DFT results

r2SCAN meta-GGA run on Ge₂Ni₉V (P4/mmm) (remark: metallic, and in good metals electrons carry most of the heat) finished: Pugh ratio (K/G) = 2.21, compressional wave velocity = 6.24 km s⁻¹, S-wave velocity VS = 3.32 km s⁻¹, mean acoustic wave velocity = 3.70 km s⁻¹, Debye temperature θD = 496 K, minimum phonon thermal conductivity = 1.5 W m⁻¹ K⁻¹
r2SCAN meta-GGA run on GeP₂Se₃Y₆ (C2/m) (remark: metallic, and in good metals electrons carry most of the heat) finished: Pugh ratio (K/G) = 1.49, compressional wave velocity = 5.43 km s⁻¹, S-wave velocity VS = 3.23 km s⁻¹, mean acoustic wave velocity = 3.58 km s⁻¹, Debye temperature θD = 370 K, minimum phonon thermal conductivity = 0.80 W m⁻¹ K⁻¹
r²SCAN+rVV10 run on Ca2InBi6 (C2/m) (remark: metallic, and in good metals electrons carry most of the heat) finished: Pugh ratio (K/G) = 2.49, compressional wave velocity = 2.52 km s⁻¹, S-wave velocity VS = 1.29 km s⁻¹, mean acoustic wave velocity = 1.45 km s⁻¹, Debye temperature θD = 137 K, minimum phonon thermal conductivity = 0.29 W m⁻¹ K⁻¹
r2SCAN meta-GGA run on Ag8SiS6 (Pna21) finished: Pugh ratio (K/G) = 4.06, compressional wave velocity = 3.32 km s⁻¹, S-wave velocity VS = 1.43 km s⁻¹, mean acoustic wave velocity = 1.61 km s⁻¹, Debye temperature θD = 178 K, minimum phonon thermal conductivity = 0.47 W m⁻¹ K⁻¹ [measured: mean speed of sound = 1.487 km/s (polycrystal, 300 K, ultrasonic speeds of sound), Debye temperature = 163.8 K (polycrystal, 300 K, from elastic constants, ultrasonic speeds of sound)]
r²SCAN+rVV10 run on CaS₄Sn₂ (Pnma) finished: Pugh ratio (K/G) = 2.69, compressional wave velocity = 4.24 km s⁻¹, S-wave velocity VS = 2.11 km s⁻¹, mean acoustic wave velocity = 2.37 km s⁻¹, Debye temperature θD = 235 K, minimum phonon thermal conductivity = 0.52 W m⁻¹ K⁻¹
r2SCAN meta-GGA run on AuGa₃Y₄ (Pmm2) (remark: metallic, and in good metals electrons carry most of the heat) finished: Pugh ratio (K/G) = 1.87, compressional wave velocity = 4.43 km s⁻¹, S-wave velocity VS = 2.47 km s⁻¹, mean acoustic wave velocity = 2.75 km s⁻¹, Debye temperature θD = 284 K, minimum phonon thermal conductivity = 0.63 W m⁻¹ K⁻¹
r²SCAN+U+rVV10 run on Br₄MnRb₂ (I4/mmm) finished: Pugh ratio (K/G) = 2.46, compressional wave velocity = 2.91 km s⁻¹, S-wave velocity VS = 1.49 km s⁻¹, mean acoustic wave velocity = 1.67 km s⁻¹, Debye temperature θD = 154 K, minimum phonon thermal conductivity = 0.31 W m⁻¹ K⁻¹
r²SCAN+rVV10 run on Ag₂HgSe₂SnTe₂ (C2) finished: Pugh ratio (K/G) = 3.02, compressional wave velocity = 2.84 km s⁻¹, S-wave velocity VS = 1.36 km s⁻¹, mean acoustic wave velocity = 1.53 km s⁻¹, Debye temperature θD = 146 K, minimum phonon thermal conductivity = 0.32 W m⁻¹ K⁻¹